First-principles data

crystal; symmetry; case; expt.; method; calculated lowest direct band-gap energy E_dir [eV]
LuGaO3; C2/m; (001) surface, 11.9 Å film; -; PBE+D3(BJ); 1.676
Ga₂TeSe; #160; 2D form, layer count 2; GaTe0.5Se0.5 (alloy, monoclinic, C2/m): band gap 1.8 eV (nanostructure, photoluminescence); HSE06@PBE; 1.579
TlGaTe₂ (thallium gallium ditelluride); #140; (100) surface plane, d_slab = 12.5 Å; -; HSE06@PBE; 1.144
Pb₂SSe(11-20) surface; #156; d_slab = 10.4 Å; bulk PbS0.5Se0.5 (alloy, Fm-3m): band gap 0.33 eV (300 K); optB88-vdW; 0.562